{"formula": "HgBi2", "sg": "P-3m1", "xc": "v2-sregTM", "computed band-gap energy [eV]": 0.00}
{"formula": "TaNb2Al9", "sg": "C2/m", "case": "(100) surface, 12.8 Å slab", "xc": "DFT (r2SCAN)", "vacuum work function [eV]": 4.17}
{"formula": "AgAuIn2Te8", "sg": "P-1", "xc": "HSE12s", "average DOS within approximately ±0.4 eV of the Fermi level [states/eV per atom]": 0.222}
{"formula": "ordered In0.5Ga0.5Se", "sg": "P3m1", "case": "nanosheet, number of layers: 2", "xc": "vdW-DF-cx", "EA [eV]": 4.73}
{"formula": "Ti3Fe2Zn", "sg": "P4/mmm", "xc": "PET-OMat-S (machine-learned potential)", "average volume per atom [Å3/atom]": 13.8}
{"formula": "Sc5CN4", "sg": "I4/m", "case": "(110) surface, 10.1 Å slab", "xc": "DFT (r2SCAN)", "vacuum work function [eV]": 3.71}
{"formula": "Ag3PSe4", "sg": "Pmn21", "case": "Fe_Ag (site 2 of 2), sublattice concentration 1/12", "xc": "DFT (r2SCAN)", "unit cell dimension a [Å]": 8.048, "lattice constant b [Å]": 7.195, "lattice constant c [Å]": 6.731, "doped-site bond distance d_avg, averaged over the 6 nearest neighbours [Å]": 2.851, "volumetric strain based on volume per atom [%]": -0.077}
{"formula": "PbCdSeTe", "sg": "P1", "case": "Pb_Se^{0} (next to 1 Cd and 2 Pb), 36-atom cell, μi = μi(pure element)", "xc": "rVV10", "remark": "doubtful", "E_form [eV]": 1.58}
{"formula": "HfVAl2", "sg": "P4/mmm", "case": "C_i^{0}, 32-atom cell, μi = μi(pure element)", "xc": "SG4", "E_form [eV]": -0.23}
{"formula": "Sr2ScSbO6", "sg": "P21/c", "case": "(010) surface, 5.7 Å film", "xc": "r2SCAN+rVV10", "computed lowest direct band-gap energy E_dir [eV]": 3.090}
{"formula": "wolframite-type MgMoO4", "sg": "P2/c", "case": "Fe substituting for Mo, 1 in 4", "xc": "DD-r2SCANH", "computed maximum gap around the Fermi energy [eV]": 1.736, "computed energy gap between occupied and unoccupied states [eV]": 1.256, "total spin magnetic moment of the cell [Bohr magnetons]": 2, "maximum atom-resolved spin moment [Bohr magnetons]": 2.623, "experiment": "undoped MgMoO4 (C2/m): band gap = 4.97 eV (single crystal, optical absorption edge)"}
{"formula": "Ba3TiFe2O9", "sg": "P-3m1", "case": "Va_Fe^{0}, 30-atom cell, μi = μi(pure element)", "xc": "SCAN+rVV10", "remark": "doubtful: it includes the strain energy of another functional's geometry", "E_form [eV]": 6.37}
{"formula": "Ru3Pt", "sg": "P63/mmc", "case": "Cu substituting for Ru, 1 in 18", "xc": "DFT (r2SCAN)", "substitution energy E_sub [eV]": 0.27}
{"formula": "Sc3Rh4Zn", "sg": "R-3m", "case": "(10-10) surface, 3.8 Å slab", "xc": "DFT (r2SCAN)", "average DOS within approximately ±0.2 eV of the Fermi level [states/eV per atom]": 0.514}
{"formula": "Sn3Ge3Se5Te", "sg": "P3m1", "case": "Pb_Sn (site 2 of 3), sublattice concentration 1/9", "xc": "hybrid DFT (HSE06)", "computed maximum gap around the Fermi energy [eV]": 0.389, "computed energy gap between occupied and unoccupied states [eV]": 0.389}
{"formula": "Y4Ag2ZnAl", "sg": "R-3m", "xc": "BEEF-vdW", "remark": "doubtful: it includes the strain energy of another functional's geometry", "formation energy [eV/atom]": -0.34}
{"formula": "Hf3ZrCN3", "sg": "Pm-3m", "case": "Cl_N, sublattice concentration 1/12", "xc": "MACE-MPA-0 (machine-learned potential)", "substitution energy E_sub [eV]": 4.30}
{"formula": "HfSnS4", "sg": "P-3m1", "case": "Va_Hf^{0}, supercell of 36 atoms", "xc": "r2SCAN+D3(BJ)", "computed maximum gap around the Fermi energy [eV]": 1.124, "computed energy gap between occupied and unoccupied states [eV]": 1.124}
{"formula": "yttrium hexaboride (YB6)", "sg": "Pm-3m", "case": "(110) surface, 11.5 Å slab", "xc": "DFT (r2SCAN)", "average DOS within approximately ±0.2 eV of the Fermi level [states/eV per atom]": 0.157}
{"formula": "Cu5GaAl2", "sg": "I4/mmm", "case": "(100) surface, 4.2 Å film", "xc": "hybrid DFT (HSE06)", "average DOS within approximately ±0.2 eV of the Fermi level [states/eV per atom]": 0.253}
{"formula": "MgPt8", "sg": "I4/mmm", "case": "Cu substituting for Pt (next to 1 Mg and 11 Pt), 1 in 24", "xc": "hybrid DFT (HSE06)", "average DOS within approximately ±0.4 eV of the Fermi level [states/eV per atom]": 0.689}
{"formula": "Y3Pd", "sg": "Pnma", "case": "(100) surface, 10.4 Å slab", "xc": "DFT (r2SCAN)", "remark": "doubtful: it includes the strain energy of another functional's geometry", "surface formation energy [J m⁻²]": 1.16}
{"formula": "V3S5", "sg": "P1", "case": "Va_S^{0} (site 6 of 10), supercell of 32 atoms", "xc": "BEEF-vdW", "average DOS within approximately ±0.4 eV of the Fermi level [states/eV per atom]": 0.585, "spin polarization P close to the Fermi level [%]": 19.64, "total spin magnetic moment of the cell [Bohr magnetons]": 5.638, "maximum atom-resolved spin moment [Bohr magnetons]": 1.938}
{"formula": "La2SeSTe4", "sg": "Pm", "xc": "rev-vdW-DF2", "unit cell dimension a [Å]": 4.279, "lattice constant b [Å]": 4.302, "lattice constant c [Å]": 12.84, "density [g cm⁻³]": 6.408, "average distance from each atom to its closest neighbor [Å]": 2.995, "mean interatomic distance between selenium and its 5 nearest neighbouring atoms [Å]": 3.066}
{"formula": "Y3RhNi", "sg": "P21/m", "case": "(010) surface, 7.9 Å slab", "xc": "vdW-DF3-opt2", "remark": "doubtful: it includes the strain energy of another functional's geometry", "surface formation energy [J m⁻²]": 1.33}
{"formula": "EuMg2Sb2", "sg": "P-3m1", "xc": "TM", "average DOS within approximately ±0.4 eV of the Fermi level [states/eV per atom]": 1.473, "spin polarization P close to the Fermi level [%]": 97.33, "maximum atom-resolved spin moment [Bohr magnetons]": 6.509}
{"formula": "LiScAs2O7", "sg": "C2", "case": "N_O (site 1 of 4), sublattice concentration 1/21", "xc": "vdW-DF-C09", "total spin magnetic moment of the cell [Bohr magnetons]": 1, "maximum atom-resolved spin moment [Bohr magnetons]": 0.778}
{"formula": "Cd2OTe", "sg": "I-42d", "case": "(110) surface, 6.1 Å slab", "xc": "N12-SX", "computed lowest direct band-gap energy E_dir [eV]": 1.853}
{"formula": "MnFe2Ni3", "sg": "Amm2", "case": "(010) surface, 5.2 Å slab", "xc": "BEEF-vdW", "remark": "doubtful", "spin polarization P close to the Fermi level [%]": -55.19}
{"formula": "GaSF", "sg": "P3m1", "case": "sheet, 2 layers", "xc": "HSE06+D3(BJ)", "computed lowest direct band-gap energy E_dir [eV]": 1.210}
{"formula": "Cs2HgClBr3", "sg": "Immm", "case": "(100) surface, 13.6 Å film", "xc": "hybrid DFT (HSE06)", "computed lowest direct band-gap energy E_dir [eV]": 2.726}
{"formula": "C14 Laves phase Na2Ba", "case": "Mg_Na (site 1 of 2), sublattice concentration 1/24", "xc": "DFT-PBEsol", "substitution energy E_sub [eV]": 0.04}